DFT results

SCAN run on 3R-tungsten(IV) sulfide, two-dimensional crystal, 2 layers finished: calculated smallest direct gap = 1.867 eV; vs measured: bulk WS2 (3R, R3m): smallest direct gap 2.06 eV (77 K, A exciton transition energy, exciton binding not added)
DFT-LDA run on Sn2MgBr6 (P-31m) finished: calculated smallest direct gap = 1.782 eV
r²SCAN+D3(BJ) run on AlIn2P2As(11-20) slab (P3m1), 4.2 Å film finished: calculated smallest direct gap = 2.305 eV
DFT-LDA run on AlVC2 (R3m), (11-20) surface, 8.1 Å film finished: calculated smallest direct gap = 0.672 eV
HSE06@PBE run on Zn6SSe5 (Cm), (010) surface, 18.1 Å film finished: calculated smallest direct gap = 2.524 eV
rSCAN run on AuLi3H4O4 (Cm), two-dimensional crystal, 2 layers finished: calculated smallest direct gap = 1.839 eV
HSE06@PBE run on Sr3P4 (Fdd2), (010) surface, 8.6 Å film finished: calculated smallest direct gap = 1.727 eV
DFT (PBEsol) run on Ga3InAs3Sb(010) slab (Cm), 8.3 Å film finished: calculated smallest direct gap = 1.046 eV
PBE0@PBE run on silicon(IV) oxide (SiO2) (I-4) finished: calculated smallest direct gap = 8.212 eV; vs measured: SiO2 (P42/mnm): optical gap 8.75 eV (single crystal, 290 K, optical absorption threshold)
DFT (PBEsol) run on Ga2AlAs3(010) slab (Cmc21), 6.9 Å film finished: calculated smallest direct gap = 1.281 eV
vdW-DF-C09 run on TaAlLi4O6 (Amm2) finished: calculated smallest direct gap = 3.596 eV
PBEsol+U run on Sn2ZnO5(001) slab (Cmcm), 10.4 Å film finished: calculated smallest direct gap = 0.801 eV
GLLB-SC run on WMoS4 (Cm), sheet, 2 layers finished: calculated smallest direct gap = 2.164 eV; vs measured: bulk WMoS4 (alloy, P63/mmc): smallest direct gap 1.85 eV (photoluminescence)
DFT (PBEsol) run on indium monophosphide (InP), (110) slab, 16.6 Å film finished: calculated smallest direct gap = 0.964 eV; vs measured: bulk InP (sphalerite, F-43m): band gap 1.35 eV (at Γ)
HSE06@PBE run on Ga2SeS (P-3m1), two-dimensional crystal, 4 layers finished: calculated smallest direct gap = 2.270 eV
PBE+D3(BJ) run on GeSiN2O (Cc), (010) surface, 11.4 Å film finished: calculated smallest direct gap = 2.426 eV
DFT (PBE) run on AlGaS3(001) slab (C2/m), 20.6 Å film finished: calculated smallest direct gap = 1.547 eV
HSE06 hybrid DFT run on SnTiO4(010) slab (Cmmm), 10.1 Å film finished: calculated smallest direct gap = 3.029 eV
PBE+D3(BJ) run on gallium monoarsenide (GaAs) finished: calculated smallest direct gap = 0.378 eV; vs measured: band gap 1.43 eV (sphalerite, at Γ)
HSE06@PBE run on GaInPAs(010) slab (Cm), 4.1 Å film finished: calculated smallest direct gap = 2.596 eV
DFT (PBEsol) run on SnSiO4(100) slab (P-421m), 8.9 Å film finished: calculated smallest direct gap = 1.950 eV
HSE06@PBE run on AlInN2 (R3m), (11-20) surface, 4.9 Å film finished: calculated smallest direct gap = 1.696 eV; vs measured: Al0.5In0.5N (alloy, wurtzite, P63mc): optical gap 2.56 eV (film, sputtered on sapphire, degenerate n-type 10^20-10^21 cm-3, Burstein-Moss shifted)
DFT (PBEsol) run on AlInP2(100) slab (Pmn21), 6.0 Å film finished: calculated smallest direct gap = 1.423 eV; vs measured: Al0.5In0.5P (alloy, F-43m): smallest direct gap 2.61 eV (film, 6e+17 carriers per cm³, p-type cladding layer in laser structure, photoreflectance)
PBE0@PBE run on Mg2PBr(11-20) slab (R3m), 12.7 Å film finished: calculated smallest direct gap = 2.414 eV